* BeCu2SnSeS3 (P1), at 5 GPa: PET-MAD-S 1.6 (machine-learned potential) cell volume per atom 18.0 Å³/atom
* lanthanum lithium oxide LaLiO2 (P6_3/mmc): WC cell volume per atom 17.8 Å³/atom
* intermetallic Eu2Pd3 (Immm): MACE-MPA-0 (machine-learned potential) incompressibility 65 GPa
* BaSr2CaSe2S2 (P2/m): r2SCAN calculated density 4.017 g/cm³, mean nearest-neighbour (NN) spacing 3.045 Å, lattice constant a 7.552 Å, cell parameter along the b axis 4.393 Å, length of lattice vector c 7.565 Å, angle between the a and c axes of the conventional cell 108.8 degrees
* Bi3SbP4S4 (P1): PET-MAD-S 1.6+D3(BJ) (machine-learned potential) formation energy -0.11 eV per atom
* Li2MgGeSe2S2 (C2): PET-OMat-S+D3(BJ) (machine-learned potential) shear sound speed (polycrystalline) 2.230 km/s, elastic-constant Debye temperature TD 266.3 K
* V2GeN (P63/mmc), on the lattice of Ti2GeN: r2SCAN+SOC theoretical Eg 0.00 eV [experiment: unstrained V2GeN (P63/mmc): band gap 0 eV (metallic, no gap)]
* indium gallium selenide InGaSe3 (Cmc2_1): HSE06+D3(BJ) formation energy -0.67 eV per atom
* ordered Sc0.5In0.5N (Pmmn): PET-OMAD-S (machine-learned potential) arithmetic mean of the Voigt and Reuss shear moduli 106.3 GPa, Hill-averaged Young's modulus 265.8 GPa, ν (Hill average) 0.250, polycrystalline longitudinal sound velocity 6.963 km/s, shear sound speed (polycrystalline) 4.020 km/s, elastic-constant Debye temperature TD 582.8 K
* zirconium nickel phosphide ZrNiP (P6_3/mmc): HSE06 formation energy -1.30 eV per atom
* VSiSb (P4/nmm), lattice parameters set to NbSiSb values: r2SCAN (remark: doubtful) bulk resistivity at room temperature 39.0 μΩ-cm
* Rb3TaTe2Po2 (Fmm2): r2SCAN harmonic mean of the directional hole effective masses 0.795 m_0, maximum phonon frequency at Γ (simulation cell) 216.1 cm-1